Task: estimate the BLYP result for perovskite YTiO3 (Pnma).
Answer: bulk modulus 172 GPa
As measured, it has a bulk modulus of 163 GPa (GdFeO3-type perovskite, isothermal, from high-pressure compression).

Task: estimate the r2SCAN+D4 result for mullite-type Bi2Fe4O9.
Answer: lattice constant a 7.964 Å, lattice constant b 8.424 Å and lattice constant c 5.990 Å
In the lab, it shows a = 7.905, b = 8.428, c = 6.005 Å (diffraction, on the paper's own axes).

Q: What does r2SCANh give for cubic TmIn3 (Pm-3m)?
A: The energy of formation is -0.49 eV per atom.

Task: estimate the vdW-DF-cx result for diamond (C).
Answer: lattice constant a 3.565 Å
When it is measured, a = 3.567 Å (diamond, 300 K).

Task: estimate the DFT-PBE result for B1 RbCl.
Answer: electronic permittivity 2.28
When it is measured, the electronic permittivity is 2.19.

Q: What does LAK give for calcite-type FeBO3 (remark: without LO-TO splitting)?
A: The top optical phonon is 1193 cm⁻¹.

Q: What does BLYP give for zinc-blende GaAs (F-43m)?
A: The bulk modulus is 50 GPa.
Experimentally, GaAs (F-43m) has a bulk modulus of 75.5 GPa (zincblende, 300 K).

Q: What does B3LYP give for α-GeTe (remark: it relaxed far from the starting structure)?
A: The calculated band gap is 2.79 eV.
Measurements on it find an optical gap of 0.5 eV.

Task: estimate the r2SCAN+rVV10, corrected for spin-orbit coupling result for tetragonal HgIn2Te4 (I-42m).
Answer: calculated least direct gap 0.61 eV
In experiments on HgIn2Te4 (I-42m), the band gap is 0.9 eV (defect stannite, single crystal, 300 K, direct, E perpendicular to c, electroreflectance).

Task: estimate the LAK result for C14 ScMn2 (P63/mmc).
Answer: volume 18.8 Å³ per atom

Q: What does DFT (LDA) give for orthorhombic CsVO3 (Pbcm)?
A: The energy of formation is -2.60 eV per atom.

Q: What does PBE+D3 give for hexagonal YAuGe (P63mc)?
A: The volume is 20.4 Å³ per atom.
In the lab, it shows a volume of 20.52 Å³/atom (diffraction).

Q: What does r2SCAN+rVV10 give for Li2B4O7 (I41cd)?
A: The static permittivity is 7.2.
In the lab, Li2B4O7 (I41cd) shows a static permittivity of 8.2 (single crystal, surface-wave substrate).

Task: estimate the RPBE result for δ-AlO(OH) (Pmn21).
Answer: volume 7.5 Å³ per atom
When it is measured, the volume is 7.05 Å³/atom (diffraction).

Q: What does HSE06+D3 give for double perovskite Ca2AlNbO6?
A: The lattice constant a is 5.307 Å, the lattice constant b is 5.372 Å, the lattice constant c is 9.206 Å and the cell angle β is 125.07 degrees.
Experimentally, Ca2AlNbO6 (P21/c) has a = 5.378, b = 5.415 Å (X-ray powder diffraction, on the paper's own axes).

Q: What does MS2 give for ScAlO3 perovskite?
A: The volume is 9.3 Å³ per atom.
As measured, ScAlO3 (Pnma) has a volume of 9.30 Å³/atom (283 K, diffraction).

Task: estimate the revPBE+D3 result for α-Hf.
Answer: volume 21.8 Å³ per atom
Experiment gives Hf (P63/mmc) a volume of 22.35 Å³/atom (diffraction).

Q: What does r2SCAN+D4 give for 3C-AlN (remark: without LO-TO splitting)?
A: The top optical phonon is 671 cm⁻¹.
In experiments on AlN (F-43m), the highest zone-centre phonon is 646 cm⁻¹ (film, infrared spectroscopic ellipsometry).

Task: estimate the rVV10 result for rock-salt EuS (Fm-3m).
Answer: volume 25.0 Å³ per atom
When it is measured, the volume is 26.58 Å³/atom (diffraction).

Q: What does MS2 give for orthorhombic Dy4GaSbS9 (Aea2)?
A: The energy of formation is -1.67 eV per atom.

Task: estimate the optB88-vdW result for monoclinic Cs2SnP2Se6 (P21/c).
Answer: calculated band gap 1.57 eV
In experiments on Cs2SnP2Se6 (P21/c), the band gap is 2.06 eV (monoclinic).

Task: estimate the HSEsol result for cubic Sr(NO3)2 (Pa-3).
Answer: volume 12.8 Å³ per atom
When it is measured, the volume is 13.23 Å³/atom (diffraction).

Q: What does rev-vdW-DF2 give for orthorhombic BaMnF4 (Cmc21)?
A: The bulk modulus is 55 GPa.

Q: What does DFT-r2SCAN give for pyrophanite (MnTiO3) (R-3)?
A: The cohesive energy is 6.11 eV per atom.

Task: estimate the optB88-vdW result for cubic BN (F-43m).
Answer: elastic constant C33 782 GPa, elastic constant C44 442 GPa and elastic constant C66 442 GPa
In the lab, it shows a C44 of 480 GPa (cubic).

Task: estimate the BEEF-vdW result for hexagonal La2O3.
Answer: lattice constant a 3.951 Å and lattice constant c 6.237 Å
Measurements on it find a = 3.93, c = 6.12 Å (powder X-ray diffraction).

Q: What does r2SCANh give for danburite (CaSi2B2O8) (remark: of the electrons alone, at long wavelengths)?
A: The refractive index is 1.62 and the birefringence is 0.00483.
Experiment gives it a refractive index of 1.633 (danburite, at 589 nm) and a size of the birefringence of 0.006 (danburite, single crystal, at 589 nm).

Task: estimate the r2SCANh result for monoclinic KZn4(BO3)3 (P2/c) (r²SCAN-relaxed geometry).
Answer: calculated least direct gap 4.40 eV

Q: What does optB86b-vdW give for gurimite (Ba3V2O8)?
A: The volume is 15.7 Å³ per atom.
Experiment gives it a volume of 15.70 Å³/atom (diffraction).

Task: estimate the HSE06 with spin-orbit coupling result for orthorhombic Bi2I4O13 (P212121) (r²SCAN-relaxed geometry).
Answer: calculated least direct gap 4.00 eV

Q: What does r2SCAN+rVV10 give for D023 ZrAl3 (I4/mmm)?
A: The energy of formation is -0.53 eV per atom.
When it is measured, the formation enthalpy is -206.4 kJ/mol (D023 tetragonal (tI16), 298 K, solution calorimetry in liquid Al).

Q: What does HSE06+D3 give for KTP-type RbTiO(PO4)?
A: The calculated band gap is 4.93 eV.
In the lab, it shows an optical gap of 3.22 eV (along c, polarized transmission).